TeSe7O18 (R3) was studied in r2SCAN+D3(BJ), where its mass density equals 4.759 g cm⁻³, its average nearest-neighbor distance ⟨dNN⟩ equals 1.737 Å, its c lattice constant equals 14.09 Å, its average distance d_avg from Te to the 4 nearest atoms equals 1.937 Å and its average distance d_avg from Se to the 4 nearest atoms equals 1.908 Å.
Experiment gives RhNaO2 (R-3m) a volume of 10.75 Å³/atom (diffraction). RhNaO2 (No. 227) was studied in r2SCAN meta-GGA, where its cell volume per atom equals 10.7 A^3/atom.
Lu3GeSe2 (No. 71) (with the lattice vectors of Sc3GeSe2) was studied in r2SCAN meta-GGA, where its lowest Γ-point phonon frequency excluding acoustic modes (imaginary reported as negative) equals 77.52 cm-1.
Mg2Hg2Se3Te (No. 115) (ε_biax = +1.6% in the (100) plane, all other strains zero) was studied in DFT-LDA, where its energy relative to the unstrained structure equals 4.788 meV per atom and its mean in-plane stress σ∥ (positive = tensile) equals 1.670 GPa.
NbTaAsP (No. 8) was studied in DFT (PBEsol), where its aggregate shear-wave velocity VS equals 3.321 km s⁻¹ and its Debye temperature from elastic constants equals 433.9 K.
Within HSE06 hybrid DFT, Cs2Mg2SnTe4 (C2/m) (remark: without LO-TO splitting) is found to have a maximum zone-center phonon frequency (no LO-TO splitting) of 288 cm-1.
Within DFT (PBEsol), NbLu2KO6 (No. 146) is found to have a lowest Γ-point phonon frequency excluding acoustic modes (imaginary reported as negative) of 96.94 cm-1, a direction-averaged optical dielectric constant of 4.272, an isotropically averaged refractive index n(λ → ∞) of 2.067 and an optical birefringence (extraordinary minus ordinary) of -0.058.
Be2LiKP2 (No. 164) was studied in DFT (PBEsol), where its CBM effective mass equals 0.49 m_0.
MoNbS3Se (No. 156) (uniaxially strained by -1.5% along [11-20]) was studied in rVV10, where its lowest Γ-point phonon frequency excluding acoustic modes (imaginary reported as negative) equals 23.33 cm-1.
Within PBEsol+D3, SnSrS3 (No. 167) (remark: without LO-TO splitting) is found to have a maximum zone-center phonon frequency (no LO-TO splitting) of 347 cm-1.
When Cu2S (P43212) is measured, the volume is 15.02 Å³/atom (diffraction). Within r2SCAN meta-GGA, dicopper sulfide (Cu2S) (No. 224) is found to have a cell volume per atom of 19.7 A^3/atom.
Within HSE06 hybrid DFT, TiCu2Ag2Te4 (No. 121) (+0.75% isotropic strain within the (001) plane) is found to have a calculated bandgap of 1.64 eV.
Within r2SCAN meta-GGA, AlLiCs2Cl6 (No. 225) is found to have a lowest Γ-point phonon frequency excluding acoustic modes (imaginary reported as negative) of 61.75 cm-1.
Within rev-vdW-DF2, Zr2HfSiO8 (No. 111) (remark: doubtful: it includes the strain energy of another functional's geometry) is found to have an E_f of -3.51 eV atom⁻¹.
MoSrF6 (No. 149) (ε_biax = +1.6% in the (11-20) plane, all other strains zero) was studied in BLYP, where its calculated bandgap equals 0.20 eV.
Experimentally, TiAl (L1_0 (gamma), P4/mmm) has a Young's modulus of 176.9 GPa (polycrystal, 298 K, single-phase, composition off-stoichiometric, as extruded, tensile test). Experimentally, TiAl (γ, P4/mmm) has a shear modulus of 75.7 GPa (298 K) and a Poisson's ratio of 0.238. γ-TiAl (P4/mmm) was studied in PET-OMAD-S (machine-learned potential), where its GH equals 62.83 GPa, its Young's modulus (Voigt–Reuss–Hill average) equals 157.4 GPa, its Voigt-Reuss-Hill Poisson ratio ν_VRH equals 0.253, its polycrystalline longitudinal sound velocity equals 6.942 km s⁻¹, its aggregate shear-wave velocity VS equals 3.994 km s⁻¹ and its Debye temperature from elastic constants equals 526.5 K.
Within r2SCAN meta-GGA, Pb4Mg2Se5Te (No. 156) is found to have an orientationally averaged effective hole mass (harmonic average) of 0.798 m_0.
Within SevenNet-0 (machine-learned potential), Al2CuSe3Cl (No. 8) is found to have a bulk modulus B of 32 GPa.
Pd3Ge (No. 221) (with the lattice vectors of Pd3Sn) was studied in HSE06 hybrid DFT (remark: without LO-TO splitting), where its maximum zone-center phonon frequency (no LO-TO splitting) equals 185 cm-1.
PbNa2GeSe4 (No. 8) was studied in PBEsol+D3(BJ), where its orientationally averaged effective hole mass (harmonic average) equals 0.766 m_0.
Zn3CaSeTe3 (No. 160) (+0.8% isotropic strain within the (0001) plane) was studied in r2SCAN meta-GGA, where its calculated bandgap equals 1.78 eV.
In the lab, unstrained ZrSi2 (Cmcm) shows a band gap of 0 eV (metallic, no gap). C49 zirconium disilicide (-3% isotropic strain within the (001) plane) was studied in HSE06 hybrid DFT, where its calculated bandgap equals 0.00 eV.
ordered Zr0.75Ti0.25O2 (No. 215) (ε_biax = +1.6% in the (001) plane, all other strains zero) was studied in HSE06+BSE, where its exciton binding energy (lowest direct state) equals 0.584 eV, its first bright exciton energy EX equals 4.495 eV and its n_BSE(589 nm) equals 2.365.
ZrHfCa2As4 (No. 10) was studied in DFT (PBEsol), where its lowest Γ-point phonon frequency excluding acoustic modes (imaginary reported as negative) equals 82.59 cm-1.